First-principles data

- Y16Zn7SnS32 [P-43m], (111) surface: r²SCAN surface energy 0.7 J/m²
- monoclinic Cu2Ga2TeSe3 [C2, no. 5]: r²SCAN shear modulus 31 GPa, Young's modulus 80 GPa
- orthorhombic Sr3Ir [Pnma, no. 62]: vdW-DF-cx net moment 0.0 μB per atom
- orthorhombic Y3GaO6 [Cmc2_1, no. 36]: HSE06 calculated least direct gap 5.60 eV [expt.: band gap 5.49 eV (powder, UV-visible absorption)]
- cubic CsNbN2 [Fd-3m, no. 227], neutral vacant nitrogen site (Va_N), nitrogen-rich environment: r²SCAN defect formation energy 3.6 eV
- trigonal FeAlTeO6 [P-31c, no. 163]: HSE06 energy of formation -1.8 eV per atom
- (1 1 4) tetragonal Cu7PdP8N16 surface [I-4, no. 82]: r²SCAN (remark: may be polar) surface energy 1.5 J/m²
- rhombohedral NiSi64 [R-3m, no. 166], substitutional thallium impurity at the nickel site (Tl_Ni): a hydrogen-like model (on r²SCAN's band mass) (remark: a hydrogen-like estimate) defect's donor level, below the conduction-band bottom 0.05 eV, defect's deepest level, from the nearer band edge 0.05 eV
- Ag2CdSnTe4 [I-4], (001) surface: r²SCAN+rVV10 surface energy 0.5 J/m²
- Ta2V3Si [P63/mmc]: PBEsol shear modulus 80 GPa, Young's modulus 214 GPa
- tetragonal TiMnPt2 [I4/mmm, no. 139]: r²SCAN density 13.63 g/cm³, energy above competing phases 7 meV/atom, cohesive energy 5.69 eV/atom, states at Fermi level 0.50 per eV per atom
- Sc6GaSi2 [Immm]: r²SCAN bulk modulus 81 GPa
- rhombohedral Y2Fe17 [R-3m]: r²SCAN density 7.17 g/cm³, energy above competing phases 12 meV/atom, cohesive energy 4.60 eV/atom, states at Fermi level 0.49 per eV per atom [expt.: Y2Fe17 (Th2Ni17 type, P63/mmc): density 7.267 g/cm³ (X-ray density)]
- MgGeTeO6 [R3]: r²SCAN+U, scaled to measurement energy of Mn²⁺'s emission from r2SCAN+U 2.05 eV
- monoclinic HgCd5O6 [C2/m, no. 12]: r²SCANh calculated least direct gap 0.25 eV, density 9.04 g/cm³, energy above competing phases 41 meV/atom
- (0 0 1) tetragonal Tc4Al3 surface [I4/mmm, no. 139]: r²SCAN surface energy 1.6 J/m²
- (1 1 2) tetragonal W5Ge3 surface [I4/mcm, no. 140]: r²SCAN work function 4.3 eV
- tetragonal MgSnSb2 [I-42d, no. 122]: HSE06 with spin-orbit coupling calculated band gap 0.8 eV
- PbSnTe2 [P4/mmm]: r²SCAN shear modulus 28 GPa, Young's modulus 69 GPa
- Ba2Sr2Au3 [I213]: r²SCAN density 7.21 g/cm³, energy above competing phases 24 meV/atom, cohesive energy 3.26 eV/atom, states at Fermi level 0.65 per eV per atom
- (3 1 0) spinel MnSc2Se4 surface: r²SCAN (remark: on (310), with the saddle 0.77 eV below the gas) barrier to splitting gaseous H2O in r2SCAN 0.00 eV
- triclinic Cs12Pb11SiBr24Cl12 [P1, no. 1]: r²SCAN net moment 0.0 μB per atom
- (0 0 1) tetragonal CuTlAs surface [P4/nmm, no. 129]: r²SCAN+rVV10 surface energy 0.3 J/m²
- tetragonal Sc2Co [I4/mcm, no. 140]: r²SCAN+rVV10 energy of formation -0.1 eV per atom [expt.: formation enthalpy -0.277 eV per atom (give or take 0.02, by direct synthesis calorimetry)]